First-principles data

RbNa3Mg4F12 [Cmcm] was studied in DFT-PBEsol, where its electronic part of the relative permittivity (εel) equals 2.05, its lowest zone-centre optical mode frequency equals 54 cm^-1, its max. Gamma-point phonon frequency (incl. LO/TO splitting) equals 573 cm^-1 and its vibrational frequency of sodium moving in phase with its own copies equals 155 cm^-1. Pd5AgSe [P4/mmm] was studied in DFT-r2SCAN, where its formation energy equals -0.14 eV per atom. Within r²SCAN+rVV10, AgLuS2 [I4_1md] is found to have a ρ_calc of 6.97 g/cm³, a formation energy ΔEcp relative to the most competing phases of 17 meV per atom and a cohesive energy of 4.98 eV per atom. scheelite-type LuAsO4 was studied in a calculation of effective masses (r²SCAN on PBE0's structure, without spin-orbit coupling), where its smallest principal value of the conduction-band effective mass tensor equals 0.42 mₑ, its electron effective mass in the heaviest direction equals 0.47 mₑ, its electron DOS mass equals 0.43 mₑ, its interband spacing to the next-higher band at the electron band edge equals 2.05 eV, its smallest splitting between the lowest and next conduction bands near the conduction band minimum equals 1.90 eV and its splitting between the spin-up and spin-down conduction band minima equals 0.00 eV. Within r²SCAN+D4, averaged at 300 K, AlGeTe3 [P-1] is found to have an average hole effective mass of 0.96 mₑ. Ba2P2Se6 [P2_1/c] was studied in r²SCAN with independent particles and HSE06's gap, at 589 nm, where its optical birefringence at λ = 589 nm (provided ħω is below the direct bandgap) equals 0.137 and its refractive index at 589 nm (for photon energies below the direct gap) equals 2.52. SbB5As4O20 [I-4] was studied in r²SCAN+rVV10, where its ρ_calc equals 3.83 g/cm³, its formation energy ΔEcp relative to the most competing phases equals 41 meV per atom and its cohesive energy equals 5.29 eV per atom. Within DFT-r2SCAN, Zr4PdSb [I422] is found to have a total magnetic moment per atom of 0.00 μB/atom. CaNiGaGe [Cmcm] was studied in DFT-r2SCAN, where its spectral width of the hyperbolic region equals 0.00 eV, its C* value in CIELAB colour space equals 12, its color coordinate L* equals 76, its a* value equals 0.00, its b* (yellowness/blueness) equals 12 and its lowest plasma energy Ep over electric-field directions equals 4.55 eV. CaAu2Ge2 [P4/nmm] was studied in DFT-r2SCAN, where its mean atomic volume equals 20.6 Å^3/atom. Experiment gives CaAu2Ge2 (I4/mmm) a volume of 20.08 Å³/atom (diffraction). Within DFT-r2SCAN, LiN2 [P6_3/mmc] is found to have a ρ_calc of 2.00 g/cm³, a formation energy ΔEcp relative to the most competing phases of -15 meV per atom, a cohesive energy of 4.00 eV per atom and a total DOS at the Fermi energy of 0.29 per eV per atom. Na3PO2S2 [Pca2_1] was studied in r²SCAN+rVV10, where its formation energy equals -1.75 eV per atom.